Ga3InP3As [P3m1]
functional: r2SCAN+rVV10
calculated lowest direct bandgap: 1.063 eV

wurtzite silicon carbide, +1.2% biaxial strain in the (10-10) plane
functional: DFT (PBEsol)
atomic volume: 10.6 Å3/atom
measured: unstrained SiC (P63mc): volume 10.34 Å³/atom (diffraction)

NbVLi2O6 [P4/m], on the lattice of Li2TaNbO6
functional: DFT (PBEsol)
calculated energy gap: 0.61 eV

HgPt2Se3 [P-3m1]
functional: DFT (PBEsol)
E_form: -0.38 eV atom⁻¹

PbLu3S4 [Pm-3m]
functional: DFT (r2SCAN)
lowest optical phonon frequency at Γ (imaginary shown as negative): 34.36 cm⁻¹

Ru3Ga4 [C2/m], +0.5% biaxial strain in the (100) plane
functional: revPBE
DOS within ~0.2 eV of EF: 0.751 states/eV per atom

half-Heusler ErNiSb [F-43m]
functional: DFT (PBE)
remark: doubtful
DOS within ~0.2 eV of EF: 5.635 states/eV per atom
spin polarization ratio near the Fermi energy: -95.35 %

Ga3Co [P42/mnm]
functional: DFT (PBE)
atomic volume: 16.0 Å3/atom
measured: volume 15.33 Å³/atom (diffraction)

wurtzite Si0.5Ge0.5
functional: DFT (PBEsol)
atomic volume: 21.2 Å3/atom

MoS2 (molybdenum disulfide), two-dimensional crystal, -0.8% biaxial strain in its plane
functional: DFT (PBEsol)
ΔE vs. the undeformed cell: 2.275 meV/atom
average in-plane stress (tensile positive): -1.431 N/m

cubic strontium stannate [Pm-3m]
functional: CHGNet 0.3.0 (machine-learned potential)
remark: without LO-TO splitting
highest phonon wavenumber at q = 0 (without LO–TO splitting): 595 cm⁻¹

Sn8AuNi [C222], +2.4% biaxial strain in the (100) plane
functional: DFT (r2SCAN)
atomic volume: 24.8 Å3/atom

ReTaTe4 [P-6m2], at 4 GPa
functional: rev-vdW-DF2
atomic volume: 24.0 Å3/atom

Na3Cl2Br [P-6m2], +1.5% biaxial strain in the (0001) plane
functional: PW91
calculated energy gap: 4.01 eV

WRuN [P4/nmm], +1.2% uniaxial strain along [100]
functional: DFT (r2SCAN)
c: 8.662 angstrom
crystallographic density Dx: 14.32 g/cc
average nearest-neighbor distance: 2.307 angstrom
shortest N nearest-neighbour distance: 2.122 angstrom
longest N bond length in the first coordination shell: 2.219 angstrom
mean ε_trans: -0.360 %

ordered In0.5Ga0.5Sb [P3m1], +3% uniaxial strain along [1-100], other dimensions held
functional: PET-OMAD-S (machine-learned potential)
lowest optical phonon frequency at Γ (imaginary shown as negative): 34.75 cm⁻¹

AgNbO3 (silver niobate) [Pm-3m]
functional: DFT (PBEsol)
atomic volume: 12.3 Å3/atom
measured: AgNbO3 (Pbcm): volume 12.15 Å³/atom (292 K, diffraction)

ordered Mg0.25Zn0.75Se [Pm]
functional: DFT (PBE)
directional harmonic mean hole mass ⟨1/mh*⟩⁻¹: 0.311 mₑ

rock-salt CsF [Fm-3m]
functional: r2SCAN+rVV10
directional harmonic mean hole mass ⟨1/mh*⟩⁻¹: 1.839 mₑ

TaNi3 [Pmmn], +1.5% uniaxial strain along [001]
functional: DFT (PBEsol)
DOS within ~0.2 eV of EF: 0.629 states/eV per atom

ordered Ta0.5Nb0.5C [P-6m2]
functional: DFT (PBE)
atomic volume: 11.6 Å3/atom

Na6CSe [P-6m2]
functional: DFT (r2SCAN)
DOS within ~0.2 eV of EF: 0.166 states/eV per atom

ordered WS0.5Se1.5, two-dimensional crystal, +0.8% uniaxial strain in its plane, at right angles to a shortest lattice vector
functional: DFT (r2SCAN)
directional harmonic mean hole mass ⟨1/mh*⟩⁻¹: 0.414 mₑ
ΔE vs. the undeformed cell: 0.751 meV/atom
uniaxial stress (tension positive): 1.006 N/m

M'-yttrium tantalate [P2/c]
functional: DFT (PBE)
me*: 1.86 mₑ